Simulation summary

| formula | symmetry | case | measured | functional | remark | result |
|---|---|---|---|---|---|---|
| Al3MoZr4 | I4/mmm, No. 139 | - | - | DFT (PBEsol) | doubtful: it relaxed to a cell whose proportions differ from the given one's by over 8% | min. optical phonon freq. at Γ (imag. as negative) 127.6 1/cm; phonon resistivity ρ_ph perpendicular to c at T = 300 K 38.38 μΩ·cm; c-axis resistivity due to electron-phonon scattering at 300 K 116.0 μΩ·cm; electron-phonon coupling parameter 0.528; electron mean free path at 300 K 3.742 nm |
| MoVSi2C4 | P3m1, No. 156 | 4 GPa | - | DFT (PBEsol) | without LO-TO splitting | highest Γ-point phonon frequency 810 1/cm |
| GaAl2P3 | P3m1 | at 0.5 GPa | - | r2SCAN meta-GGA | - | average volume per atom 20.3 Å^3/atom |
| VZrTi2Ge2 | P-4m2, No. 115 | biaxial ε_∥ = -1%, (001) plane | - | HSEsol | - | average DOS within approximately ±0.2 eV of the Fermi level 0.644 states/eV per atom |
| Heusler Co2FeGe | Fm-3m, No. 225 | +1.6% axial strain in the [111] direction | unstrained Co2FeGe (Fm-3m): saturation moment per atom 1.42 μB (polycrystal, saturation magnetisation at 5 K) | MS0 | - | total magnetic moment per atom 1.50 Bohr magnetons per atom |
| Al2NiMo | Fm-3m, No. 225 | biaxial ε_∥ = +2%, (001) plane | - | EAM (force field) | without LO-TO splitting | highest Γ-point phonon frequency 260 1/cm |
| RhScLi2O4 | P2/m, No. 10 | - | - | HSE06 hybrid DFT | - | calculated band-gap energy 3.15 eV |
| ordered GaTe0.5Se0.5 | P-6m2, No. 187 | +2.4% axial strain in the [11-20] direction | - | HSE06+D3 | - | min. optical phonon freq. at Γ (imag. as negative) 16.29 1/cm |
| BiLi2RbBr3Cl3 | P1, No. 1 | (100) biaxial strain, ε_∥ = +1%, ε_⊥ = 0 | - | DFT-LDA | - | calculated lowest direct band-gap energy E_dir 3.487 eV |
| HfIn2O5 | Cmcm, No. 63 | - | - | r2SCAN meta-GGA | - | mass density 7.094 g/cm^3; average nearest-neighbor distance 2.059 Å; unit-cell edge length a 3.955 Å; unit-cell parameter b 10.76 Å; unit-cell parameter c 10.74 Å; mean distance d_avg of the 6 nearest atoms from the Hf site 2.103 Å |
| CGe3Si | Imm2, No. 44 | - | - | r2SCAN meta-GGA | - | average volume per atom 17.6 Å^3/atom |
| lanthanum orthoniobate (LaNbO4) | I41/a, No. 88 | - | LaNbO4 (monoclinic fergusonite, C2/c): band gap 4.35 eV (powder, UV-vis diffuse reflectance) | TM | - | calculated band-gap energy 4.25 eV |